Calculated properties

## Hf₃TiN₄ (#221), on the lattice of Hf3ZrN4
DFT-PBEsol results
density of states N(E) averaged over approximately EF ± 0.2 eV: 0.390 states/eV per atom

## Pt₃Hg (#221)
SCAN results
density of states N(E) averaged over approximately EF ± 0.2 eV: 0.971 states/eV per atom
average vF: 3.989 10⁵ m/s

## CdSiN₂ (#187)
PBE+D3(BJ) results
density of states N(E) averaged over approximately EF ± 0.2 eV: 0.481 states/eV per atom
average vF: 3.938 10⁵ m/s

## T-phase BiFeO₃, on the lattice of BiRuO3
PBE+U results
density of states N(E) averaged over approximately EF ± 0.2 eV: 0.075 states/eV per atom
spin polarisation near the Fermi level: 66.68 %
largest atomic spin magnetic moment: 4.162 μ_B
observed: unstrained BiFeO3 (perovskite, R3c): ordered moment 3.7 μB (for Fe, neutron diffraction)

## TaWO₄ (#187), -1.5% biaxial strain in the (0001) plane
rVV10 results
density of states N(E) averaged over approximately EF ± 0.2 eV: 0.500 states/eV per atom
average of the two in-plane principal stresses (tension taken as positive): -9.444 GPa

## La₂IrAuSi₂ (#44), +3% uniaxial strain along [100], other dimensions held
DFT-PBEsol results
density of states N(E) averaged over approximately EF ± 0.2 eV: 0.662 states/eV per atom
strain-induced change in total energy: 8.890 meV per atom
applied uniaxial stress (σ > 0 for tension): 4.372 GPa

## PdNiAg2 (Pmmm)
RPBE results
remark: doubtful
density of states N(E) averaged over approximately EF ± 0.2 eV: 0.978 states/eV per atom
spin polarisation near the Fermi level: -58.72 %

## Sr₂ZrRuO₆ (#87), +1% uniaxial strain along [100]
DFT-PBE results
density of states N(E) averaged over approximately EF ± 0.2 eV: 0.273 states/eV per atom
spin polarisation near the Fermi level: -99.07 %
largest atomic spin magnetic moment: 1.093 μ_B
strain-induced change in total energy: 0.719 meV per atom
applied uniaxial stress (σ > 0 for tension): 1.775 GPa

## Sr₂N (#166), +0.5% uniaxial strain along [0001]
DFT-r2SCAN results
density of states N(E) averaged over approximately EF ± 0.2 eV: 0.288 states/eV per atom
average vF: 5.168 10⁵ m/s
strain-induced change in total energy: 0.090 meV per atom
applied uniaxial stress (σ > 0 for tension): 0.231 GPa

## Pb2NbSnO6 (P4/mmm)
LAK results
density of states N(E) averaged over approximately EF ± 0.2 eV: 0.372 states/eV per atom

## TaReS₂Te₂ (#187)
PBE+D3(BJ) results
density of states N(E) averaged over approximately EF ± 0.2 eV: 0.584 states/eV per atom

## CaGa₆ (#221)
DFT-PBEsol results
density of states N(E) averaged over approximately EF ± 0.2 eV: 0.233 states/eV per atom

## GeSi₇ (#146), +0.8% biaxial strain in the (0001) plane
DFT-PBEsol results
remark: doubtful
density of states N(E) averaged over approximately EF ± 0.2 eV: 0.118 states/eV per atom

## TaNbCN (#123)
DFT-PBE results
density of states N(E) averaged over approximately EF ± 0.2 eV: 0.412 states/eV per atom
average vF: 8.167 10⁵ m/s

## NbMoSe₃Te (#156), +2% biaxial strain in the (0001) plane, other dimensions held
r2SCAN+D3(BJ) results
remark: doubtful: the average over energy may be far from the value at the Fermi level itself, and can even change the other way
density of states N(E) averaged over approximately EF ± 0.2 eV: 0.509 states/eV per atom

## NbV₂In (#40), +0.75% biaxial strain in the (001) plane
DFT-PBE results
density of states N(E) averaged over approximately EF ± 0.2 eV: 1.364 states/eV per atom
strain-induced change in total energy: 1.348 meV per atom
average of the two in-plane principal stresses (tension taken as positive): 1.456 GPa

## Ti₉Nb (#187), -1.5% uniaxial strain along [0001]
DFT-r2SCAN results
density of states N(E) averaged over approximately EF ± 0.2 eV: 1.087 states/eV per atom
strain-induced change in total energy: 2.520 meV per atom
applied uniaxial stress (σ > 0 for tension): -2.636 GPa

## ReSSe (#186)
DFT-PBEsol results
density of states N(E) averaged over approximately EF ± 0.2 eV: 0.715 states/eV per atom

## BaAl₄ (#139)
DFT-r2SCAN results
density of states N(E) averaged over approximately EF ± 0.2 eV: 0.255 states/eV per atom
melting temperature: 1334 K
observed: melting point 1377 K (thermal analysis)

## ScTiInC (#187), +5.4% shear strain between [0001] and [11-20]
DFT-PBE results
density of states N(E) averaged over approximately EF ± 0.2 eV: 0.603 states/eV per atom
strain-induced change in total energy: 7.877 meV per atom
shear stress component: 2.568 GPa

## rocksalt TiC (#225)
DFT-PBEsol results
density of states N(E) averaged over approximately EF ± 0.2 eV: 0.150 states/eV per atom
average vF: 5.642 10⁵ m/s
Hill-averaged shear modulus GH: 190.1 GPa
E_VRH: 462.1 GPa
C11: 564.6 GPa
C12: 123.7 GPa
observed: shear modulus 186 GPa (single crystal, 298 K, carbon-deficient, C/Ti 0.91), Young's modulus 450 GPa (fcc), C11 500 GPa (cubic, single crystal, 298 K), C12 110 GPa (single crystal)

## hcp Hf, +2% uniaxial strain along [11-20], other dimensions held
DFT-PBE results
density of states N(E) averaged over approximately EF ± 0.2 eV: 0.800 states/eV per atom
average vF: 3.994 10⁵ m/s
strain-induced change in total energy: 4.681 meV per atom
applied uniaxial stress (σ > 0 for tension): 3.391 GPa

## WPBr (#187)
optB88-vdW results
density of states N(E) averaged over approximately EF ± 0.2 eV: 0.834 states/eV per atom

## Hf₃NbN₄ (#166), -2% biaxial strain in the (0001) plane
DFT-PBE results
remark: doubtful
density of states N(E) averaged over approximately EF ± 0.2 eV: 0.354 states/eV per atom
strain-induced change in total energy: 13.53 meV per atom